CdHfN₂ (space group R3̄m, No. 166); LAK; calculated Eg^dir: 1.500 eV
Ti₅MoN₆ (space group P6̄2m, No. 189); DFT-PBEsol; volume: 10 Å³/atom
Li₃Sb (space group Fm3̄m, No. 225); DFT-PBEsol; mean κ_lat (T = 300 K): 3.058 W m⁻¹ K⁻¹; directionally averaged lattice thermal conductivity at 300 K without isotope scattering: 3.088 W m⁻¹ K⁻¹; vs lab value: thermal conductivity 2 W/(m K) (polycrystal, 98% dense, 300 K, less the electrons' part, laser flash with Dulong-Petit heat capacity)
rhombohedral MoS₂, +3% uniaxial strain along [0001], other dimensions held; GFN1-xTB (tight binding) (remark: doubtful: it relaxed to a cell whose proportions differ from the given one's by over 8%); calculated band gap: 1.1 eV
InP (space group P4₂/mnm, No. 136); DFT (LDA); volume: 26 Å³/atom; vs lab value: InP (F-43m): volume 25.03 Å³/atom (diffraction)
Al₂SiO (space group I4̄2d, No. 122); revTPSS (remark: doubtful: it includes the strain energy of another functional's geometry); formation energy from the elements: -0.9 eV atom⁻¹
TaTi₄CN₄ (space group P3m1, No. 156); DFT-HSE06; calculated band gap: 0.0 eV
ZnMoN₂ (space group P6₃/mmc, No. 194); PET-MAD-S 1.6+D3(BJ) (machine-learned potential); frequency of the lowest Γ-point optical mode (negative values denote imaginary frequencies): 78.33 1/cm
ε-InSe, +1.5% uniaxial strain along [11-20], other dimensions held; DFT (LDA); frequency of the lowest Γ-point optical mode (negative values denote imaginary frequencies): 17.04 1/cm
Ga₂AlPAs₂ (space group Imm2, No. 44); PBEsol+D3(BJ) (remark: doubtful: it includes the strain energy of another functional's geometry); formation energy from the elements: -0.3 eV atom⁻¹
LaCuO (space group P4/nmm, No. 129); HISS; mean density of states in a window of roughly ±0.2 eV centred on EF: 0.181 states/eV per atom
GePb₂Si₂C₄Sn (space group P1, No. 1), +0.5% uniaxial strain along [001]; DFT-PBEsol (remark: without LO-TO splitting); highest-frequency Γ mode without LO–TO splitting: 728 1/cm
NaCl-type BaO, at 1 GPa; LC-ωPBE; calculated band gap: 8.5 eV; vs lab value: BaO (NaCl structure, Fm-3m) at ambient pressure: band gap 3.98 eV (2 K, direct, at X)
RhSn₂ (space group I4/mcm, No. 140); WC; mean density of states in a window of roughly ±0.2 eV centred on EF: 0.413 states/eV per atom
KZn₂BO₃Cl₂ (space group R32, No. 155), +0.75% biaxial strain in the (0001) plane; PBE0; calculated band gap: 6.3 eV; vs lab value: unstrained KZn2BO3Cl2 (R32): optical gap 6.42 eV (UV absorption edge)
Cs₃La₃S₃Te₂Se (space group Cm, No. 8); DFT-r2SCAN; low-frequency dielectric constant: 13
MoN₂ (space group P6₃/mmc, No. 194), at 10 GPa; DFT-PBEsol; volume: 9 Å³/atom
CoPd₇ (space group I4/mmm, No. 139); DFT-HSE06; mean density of states in a window of roughly ±0.2 eV centred on EF: 0.480 states/eV per atom; spin polarization P close to the Fermi level: -54.21 %; maximum site-projected spin moment: 2.579 Bohr magnetons
In₂Ga₂P₂SbAs (space group P2, No. 3); DFT-r2SCAN (remark: doubtful: the gap is so narrow that the bands may be inverted); electron band mass: 0.04 mₑ
MgPtAl5 (space group P4/mmm); r2SCAN+rVV10; volume: 17 Å³/atom
AlBN₂ (space group Cm, No. 8), -1.5% biaxial strain in the (001) plane; DSH; calculated band gap: 4.9 eV
Ti2Ru3Sn (space group P-3m1); PET-OMat-S (machine-learned potential) (remark: without LO-TO splitting); highest-frequency Γ mode without LO–TO splitting: 249 1/cm
Al2BP3 (space group P3m1), at 6 GPa; DFT-r2SCAN; frequency of the lowest Γ-point optical mode (negative values denote imaginary frequencies): 91.35 1/cm; mean κ_lat (T = 300 K): 43.18 W m⁻¹ K⁻¹; in-plane (⊥ c) lattice thermal conductivity at 300 K: 43.88 W m⁻¹ K⁻¹; c-axis lattice thermal conductivity at 300 K: 41.78 W m⁻¹ K⁻¹; directionally averaged lattice thermal conductivity at 300 K without isotope scattering: 43.44 W m⁻¹ K⁻¹
Cd₃SnSe₄ (space group Pm3̄m, No. 221); DFT (LDA); B0: 75 GPa
WRu2Ni (space group P4/mmm), +2% uniaxial strain along [001], other dimensions held; DFT-PBEsol; mean density of states in a window of roughly ±0.2 eV centred on EF: 0.636 states/eV per atom; average electron speed at the Fermi level: 4.309 10⁵ m/s; energy relative to the unstrained structure: 7.216 meV per atom; σ (uniaxial, tension positive): 8.655 GPa
WMoRu₆ (space group P6̄m2, No. 187); DFT-PBEsol; frequency of the lowest Γ-point optical mode (negative values denote imaginary frequencies): 112.0 1/cm; ρab (phonon-limited, 300 K): 28.78 μΩ-cm; c-axis resistivity due to electron-phonon scattering at 300 K: 14.07 μΩ-cm; dimensionless electron–phonon coupling λel-ph: 0.683; mean free path of electrons at 300 K: 3.918 nm
wolframite-type MgMoO₄; DFT-HSE06; calculated Eg^dir: 3.960 eV; vs lab value: MgMoO4 (C2/m): band gap 4.97 eV (single crystal, optical absorption edge)
Sr2MgAs2 (space group Cmc21); DFT-r2SCAN; formation energy from the elements: -1.3 eV atom⁻¹
Ti₂RuAl₅ (space group Cmmm, No. 65); mBEEF; mean density of states in a window of roughly ±0.2 eV centred on EF: 0.615 states/eV per atom
Zn₂Ga₂O₅ (space group R3m, No. 160), -1.5% biaxial strain in the (10-10) plane; DFT-r2SCAN; frequency of the lowest Γ-point optical mode (negative values denote imaginary frequencies): 61.38 1/cm
MnIr₂ (space group Cmmm, No. 65); DFT-r2SCAN; D_calc: 17.50 g/cm³; mean nearest-neighbor separation: 2.661 Å; cell parameter a: 3.830 Å; unit-cell edge length b: 11.62 Å; c-axis lattice parameter: 3.749 Å; avg. NN distance at the Mn site (12 neighbors): 2.708 Å
LiCl₃ (space group R3̄m, No. 166); DD-r2SCANH; calculated Eg^dir: 4.457 eV